Calculated properties

cubic H6 Na2 Pt1 (Fm-3m, cubic) by r²SCAN → formation energy -0.44 eV per atom
body-centered cubic Nb by GGA-PBE → formation energy 0.00 eV per atom
trigonal Cl1 Fe1 O1 (P-3m1, trigonal) by r²SCAN+rVV10 → formation energy -1.32 eV per atom [experiment: Cl1 Fe1 O1 (Pmmn): formation enthalpy = -411 kJ/mol, or -1.42 eV/atom (powder, 298.15 K, HCl solution calorimetry)]
triclinic Ca1 Pd3 Y2 (P-1, triclinic) by r²SCAN → formation energy -0.79 eV per atom
TiO2 (P42/nmc) by r²SCAN+rVV10 → formation energy -3.27 eV per atom [experiment: TiO2 (phase not stated): formation enthalpy = -944 kJ/mol, or -3.261 eV/atom (298 K)]
rhombohedral Au7 Ge2 K4 (R-3m, rhombohedral) by GGA-PBE → formation energy -0.36 eV per atom
tetragonal Au1 Cl1 (I4_1/amd, tetragonal) by r²SCAN+rVV10 → formation energy -0.31 eV per atom [experiment: formation enthalpy = -0.182 eV/atom (298 K)]
orthorhombic Mo1 P2 (Cmc2_1, orthorhombic) by r²SCAN → formation energy -0.56 eV per atom
tetragonal Bi2 P1 Pt6 (I4/mmm, tetragonal) by GGA-PBE → formation energy -0.25 eV per atom
tetragonal Cd1 Pd2 Y2 (P4/mbm, tetragonal) by r²SCAN → formation energy -0.82 eV per atom
tetragonal K1 Na1 O1 (P4/nmm, tetragonal) by r²SCAN → formation energy -1.26 eV per atom
ZrZn (Pm-3m) by r²SCAN+rVV10 → formation energy -0.33 eV per atom
vacancy-ordered double perovskite Rb2TiI6 by r²SCAN+rVV10 → formation energy -1.26 eV per atom
orthorhombic Ir1 Pt2 Sb2 Y5 (Cmcm, orthorhombic) by r²SCAN+rVV10 → formation energy -1.16 eV per atom
tetragonal Ca1 N4 Si2 Sr1 (I-4, tetragonal) by r²SCAN → formation energy -1.37 eV per atom
monoclinic Ni1 O4 Pd1 (P2/c, monoclinic) by r²SCAN+rVV10 → formation energy -0.66 eV per atom